Simulation summary

| Crystal | Space group | Method | Result | measured |
|---|---|---|---|---|
| Cs2RbSb2Cl9 | P-3m1 | hybrid DFT (HSE06) | calculated least direct gap 2.97 eV; calculated band gap with spin-orbit coupling 2.63 eV; calculated least direct gap with spin-orbit coupling 2.78 eV | - |
| Al4CaO11Si2 | Cc | hybrid DFT (HSE06) | calculated least direct gap 7.49 eV; calculated band gap with spin-orbit coupling 7.36 eV | - |
| CsRh3S5 | C2/m | hybrid DFT (HSE06) | calculated least direct gap 1.53 eV; calculated band gap with spin-orbit coupling 1.07 eV | - |
| CeO6Rb2U | Fm-3m | hybrid DFT (HSE06) | calculated least direct gap 3.63 eV; calculated band gap with spin-orbit coupling 3.07 eV; calculated least direct gap with spin-orbit coupling 3.07 eV | - |
| KCa7Si3O12F3 | P31c | hybrid DFT (HSE06) | calculated least direct gap 6.62 eV; calculated band gap with spin-orbit coupling 6.58 eV | - |
| γ-Si3N4 | Fd-3m | hybrid DFT (HSE06) | calculated least direct gap 4.79 eV; calculated band gap with spin-orbit coupling 4.75 eV | band gap = 5.05 eV (γ, spinel, direct), band gap = 4.8 eV (cubic spinel, powder, soft X-ray absorption and emission spectroscopy) |
| O5Pd2Y2 | P4_2/m | DFT (r2SCAN) | calculated least direct gap 1.74 eV | - |
| BeMnRbS3 | Cmcm | DFT (r2SCAN) | calculated least direct gap 0.44 eV | - |